crystal & symmetry & case & method & remark & result & expt. \\
\hline
AgLaOSe & P4/nmm & - & DD-RSH-CAM+SOC & - & calculated smallest valence-to-conduction band gap at the same k-point 2.466 eV & - \\
In3RhIr2Mg3 & P-62m & - & LDA & - & electronic density of states near the Fermi level (within about 0.2 eV) 0.457 states/eV per atom & - \\
V4Zr3HfGe4 & I4mm & - & r2SCAN+D3(BJ)-ATM & - & formation energy -0.76 eV/atom & - \\
AgAl7 & Cmmm & - & LDA & - & volume 15.8 Å^3/atom & - \\
RbHg4P2Bi & R-3m & - & r²SCAN & - & frequency of the lowest Γ-point optical mode (negative values denote imaginary frequencies) 19.76 cm⁻¹ & - \\
cubic TiS2 & Fd-3m & -1.5% biaxial strain in the (110) plane & r²SCAN & - & volume 19.3 Å^3/atom & unstrained TiS2 (C2/m): volume 39.12 Å³/atom (diffraction) \\
W5Cr4V3 & Imm2 & - & LDA & doubtful: it includes the strain energy of another functional's geometry & formation energy -0.01 eV/atom & - \\
NaCl-type CaTe & - & +3% (110) biaxial strain & PBE0 & - & calculated smallest valence-to-conduction band gap at the same k-point 3.915 eV & - \\
V3W2 & Fmmm & - & HSEsol & - & electronic density of states near the Fermi level (within about 0.4 eV) 0.802 states/eV per atom & - \\
Rh2PtSn & P4/mmm & - & HSE & - & calculated band gap 0.00 eV & - \\
AlIn2NAs2 & P3m1 & - & PET-OMAD-S (machine-learned potential) & - & bulk modulus 72 GPa & - \\
Fr2Cs3RbH6 & Cm & - & PET-MAD-S 1.6 (machine-learned potential) & - & bulk modulus 11 GPa & - \\